DFT results

| Compound | Symmetry | Case | measured | Method | Remark | Result |
|---|---|---|---|---|---|---|
| rhombohedral ZnCuNiLu | R3m | - | - | GGA-PBEsol | - | elastic constant C13 60.30 GPa; elastic constant C33 104.9 GPa; elastic constant C44 36.86 GPa; Drude plasma energy (mean over directions) 5.961 eV; Drude plasma energy (in the basal plane) 6.643 eV; Drude plasma energy (along c) 4.284 eV |
| In2GeF4 | I4/mmm | - | - | r²SCAN+rVV10 | - | elastic constant C13 22.37 GPa; elastic constant C33 48.04 GPa; elastic constant C44 19.09 GPa; Poisson's ratio (Hill average) 0.294; longitudinal speed of sound in a polycrystal 3.461 km/s; transverse speed of sound in a polycrystal 1.871 km/s |
| tetragonal K2TeO4 | I4/mmm | - | - | GGA-PBEsol | - | elastic constant C13 26.81 GPa; elastic constant C33 102.5 GPa; elastic constant C44 19.42 GPa; Poisson's ratio (Hill average) 0.256; longitudinal speed of sound in a polycrystal 5.452 km/s; transverse speed of sound in a polycrystal 3.123 km/s |
| tetragonal SnCuHf2 | P4/mmm | - | - | HSE | - | elastic constant C13 97.63 GPa; elastic constant C33 164.3 GPa; elastic constant C44 84.24 GPa; Poisson's ratio (Hill average) 0.322; longitudinal speed of sound in a polycrystal 3.928 km/s; transverse speed of sound in a polycrystal 2.012 km/s |
| tetragonal Cu8Co | I4/mmm | - | - | GGA-PBEsol | - | elastic constant C13 152.3 GPa; elastic constant C33 211.1 GPa; elastic constant C44 101.1 GPa; largest spin moment on one atom 1.137 μB; Poisson's ratio (Hill average) 0.341; longitudinal speed of sound in a polycrystal 5.215 km/s |
| tetragonal PtIr2Zr | P4/mmm | - | - | GGA-PBEsol | - | elastic constant C13 206.4 GPa; elastic constant C33 439.3 GPa; elastic constant C44 204.3 GPa; Drude plasma energy (mean over directions) 5.619 eV; Drude plasma energy (in the basal plane) 5.816 eV; Drude plasma energy (along c) 5.202 eV |
| Cd3Zn4Se7 | R3 | - | - | GGA-PBEsol | - | elastic constant C13 38.56 GPa; elastic constant C33 100.6 GPa; elastic constant C44 19.11 GPa; Poisson's ratio (Hill average) 0.334; longitudinal speed of sound in a polycrystal 3.987 km/s; transverse speed of sound in a polycrystal 1.990 km/s |
| TiVN | P3m1 | - | - | GGA-PBEsol | - | elastic constant C13 110.2 GPa; elastic constant C33 457.7 GPa; elastic constant C44 96.29 GPa; Drude plasma energy (mean over directions) 2.123 eV; Drude plasma energy (in the basal plane) 2.018 eV; Drude plasma energy (along c) 2.321 eV |
| trigonal WPtCaO6 | P312 | - | - | GGA-PBEsol | - | elastic constant C13 76.10 GPa; elastic constant C33 106.1 GPa; elastic constant C44 44.10 GPa; Poisson's ratio (Hill average) 0.322; longitudinal speed of sound in a polycrystal 4.735 km/s; transverse speed of sound in a polycrystal 2.428 km/s |
| CaPb2SnTe4 | P4/mmm | - | - | HSE | - | elastic constant C13 7.97 GPa; elastic constant C33 108.4 GPa; elastic constant C44 15.28 GPa; Poisson's ratio (Hill average) 0.243; longitudinal speed of sound in a polycrystal 3.384 km/s; transverse speed of sound in a polycrystal 1.973 km/s |
| tetragonal ScCuGeS4 | I-4 | - | - | GGA-PBEsol | - | elastic constant C13 38.53 GPa; elastic constant C33 53.54 GPa; elastic constant C44 18.30 GPa; Poisson's ratio (Hill average) 0.374; longitudinal speed of sound in a polycrystal 3.946 km/s; transverse speed of sound in a polycrystal 1.772 km/s |
| tetragonal Bi2MgCaCs2 | P-4m2 | - | - | GGA-PBEsol | - | elastic constant C13 10.68 GPa; elastic constant C33 25.18 GPa; elastic constant C44 6.11 GPa; Poisson's ratio (Hill average) 0.265; longitudinal speed of sound in a polycrystal 2.429 km/s; transverse speed of sound in a polycrystal 1.374 km/s |
| tetragonal Cu2TiGe | P4/mmm | - | - | HSE | - | elastic constant C13 87.04 GPa; elastic constant C33 160.5 GPa; elastic constant C44 64.34 GPa; Poisson's ratio (Hill average) 0.311; longitudinal speed of sound in a polycrystal 5.269 km/s; transverse speed of sound in a polycrystal 2.761 km/s |
| hexagonal Al6Ga2Fe | P-62m | - | - | GGA-PBEsol | - | elastic constant C13 58.84 GPa; elastic constant C33 116.4 GPa; elastic constant C44 42.46 GPa; largest spin moment on one atom 0.443 μB; Poisson's ratio (Hill average) 0.277; longitudinal speed of sound in a polycrystal 6.009 km/s |
| hexagonal NiYSi | P-6m2 | - | - | GGA-PBEsol | - | elastic constant C13 93.17 GPa; elastic constant C33 98.45 GPa; elastic constant C44 66.98 GPa; Drude plasma energy (mean over directions) 4.853 eV; Drude plasma energy (in the basal plane) 4.514 eV; Drude plasma energy (along c) 5.468 eV |
| tetragonal CdScY | I4mm | - | - | HSE | - | elastic constant C13 45.95 GPa; elastic constant C33 81.90 GPa; elastic constant C44 52.88 GPa; Poisson's ratio (Hill average) 0.235; longitudinal speed of sound in a polycrystal 4.496 km/s; transverse speed of sound in a polycrystal 2.646 km/s |
| tetragonal GaInNa2S4 | I-42m | - | - | DFT-LDA | - | elastic constant C13 33.77 GPa; elastic constant C33 74.62 GPa; elastic constant C44 2.79 GPa; Poisson's ratio (Hill average) 0.416 |
| tetragonal AgAuZr2 | I4/mmm | - | - | GGA-PBEsol | - | elastic constant C13 121.0 GPa; elastic constant C33 197.3 GPa; elastic constant C44 77.10 GPa; Drude plasma energy (along c) 5.975 eV; resistivity times mean free path, ρλ (along c) 8.648 10⁻¹⁶ Ω m²; Poisson's ratio (Hill average) 0.363 |
| rhombohedral Cu2NiCa | R3m | - | - | GGA-PBEsol | - | elastic constant C13 21.81 GPa; elastic constant C33 100.8 GPa; elastic constant C44 14.91 GPa; Drude plasma energy (mean over directions) 5.239 eV; Drude plasma energy (in the basal plane) 5.775 eV; Drude plasma energy (along c) 3.954 eV |
| Ba2CaTe3 | P-3m1 | - | - | DFT-LDA | - | elastic constant C13 29.05 GPa; elastic constant C33 57.06 GPa; elastic constant C44 31.18 GPa; Poisson's ratio (Hill average) 0.267; longitudinal speed of sound in a polycrystal 3.542 km/s; transverse speed of sound in a polycrystal 1.997 km/s |
| anti-NiAs-type NbN | - | pressure: 5 GPa | NbN (hexagonal epsilon-NbN, P63/mmc) at ambient pressure: Poisson's ratio = 0.272 (ceramic, 300 K, ultrasonic interferometry), longitudinal speed of sound = 8.77 km/s (ceramic, 300 K, ultrasonic interferometry), transverse speed of sound = 4.91 km/s (ceramic, 300 K, ultrasonic interferometry) | GGA-PBEsol | - | elastic constant C13 199.3 GPa; elastic constant C33 691.5 GPa; elastic constant C44 226.4 GPa; Poisson's ratio (Hill average) 0.249; longitudinal speed of sound in a polycrystal 8.721 km/s; transverse speed of sound in a polycrystal 5.043 km/s |
| tetragonal HgCd4S5 | I-4m2 | - | - | GGA-PBEsol | - | elastic constant C13 54.80 GPa; elastic constant C33 73.23 GPa; elastic constant C44 25.78 GPa; Poisson's ratio (Hill average) 0.371; longitudinal speed of sound in a polycrystal 3.942 km/s; transverse speed of sound in a polycrystal 1.786 km/s |
| NaLi2AcP2 | P-3m1 | - | - | DFT-LDA | - | elastic constant C13 28.86 GPa; elastic constant C33 107.0 GPa; elastic constant C44 49.44 GPa; Poisson's ratio (Hill average) 0.190; longitudinal speed of sound in a polycrystal 4.987 km/s; transverse speed of sound in a polycrystal 3.086 km/s |
| tetragonal Pt3Ta | P4/mmm | - | - | HSE | - | elastic constant C13 187.5 GPa; elastic constant C33 400.4 GPa; elastic constant C44 107.8 GPa; Poisson's ratio (Hill average) 0.335; longitudinal speed of sound in a polycrystal 4.331 km/s; transverse speed of sound in a polycrystal 2.157 km/s |
| tetragonal CuRuNb2 | P4/mmm | - | - | HISS | - | elastic constant C13 206.9 GPa; elastic constant C33 294.5 GPa; elastic constant C44 122.7 GPa; Poisson's ratio (Hill average) 0.377; longitudinal speed of sound in a polycrystal 5.574 km/s; transverse speed of sound in a polycrystal 2.476 km/s |
| trigonal BeCaPH | P3m1 | - | - | GGA-PBEsol | - | elastic constant C13 30.29 GPa; elastic constant C33 105.5 GPa; elastic constant C44 62.82 GPa; Poisson's ratio (Hill average) 0.173; longitudinal speed of sound in a polycrystal 7.827 km/s; transverse speed of sound in a polycrystal 4.922 km/s |
| rhombohedral Zn3HgS3Se | R3m | - | - | GGA-PBEsol | - | elastic constant C13 44.25 GPa; elastic constant C33 120.5 GPa; elastic constant C44 22.93 GPa; Poisson's ratio (Hill average) 0.332; longitudinal speed of sound in a polycrystal 4.363 km/s; transverse speed of sound in a polycrystal 2.190 km/s |
| hexagonal NiGdAs | P63/mmc | - | - | GGA-PBEsol | - | elastic constant C13 75.35 GPa; elastic constant C33 132.8 GPa; elastic constant C44 56.74 GPa; largest spin moment on one atom 6.964 μB; Poisson's ratio (Hill average) 0.298; longitudinal speed of sound in a polycrystal 4.571 km/s |
| tetragonal ZnYAlCa | P4mm | - | - | GGA-PBEsol | - | elastic constant C13 41.19 GPa; elastic constant C33 71.91 GPa; elastic constant C44 47.63 GPa; Drude plasma energy (mean over directions) 3.520 eV; Drude plasma energy (in the basal plane) 3.556 eV; Drude plasma energy (along c) 3.446 eV |
| tetragonal IrMn7 | I4/mmm | - | - | GGA-PBEsol | doubtful | elastic constant C13 141.0 GPa; elastic constant C33 349.5 GPa; elastic constant C44 172.7 GPa; largest spin moment on one atom 2.298 μB; Poisson's ratio (Hill average) 0.218; longitudinal speed of sound in a polycrystal 5.960 km/s |
| tetragonal HgLi2SiSe4 | I-42m | - | - | GGA-PBEsol | - | elastic constant C13 28.54 GPa; elastic constant C33 43.89 GPa; elastic constant C44 13.86 GPa; Poisson's ratio (Hill average) 0.333; longitudinal speed of sound in a polycrystal 3.380 km/s; transverse speed of sound in a polycrystal 1.692 km/s |
| tetragonal Rh3Cu | P4/mmm | - | - | GGA-PBEsol | - | elastic constant C13 199.8 GPa; elastic constant C33 322.0 GPa; elastic constant C44 166.4 GPa; Drude plasma energy (mean over directions) 6.538 eV; Drude plasma energy (in the basal plane) 6.909 eV; Drude plasma energy (along c) 5.724 eV |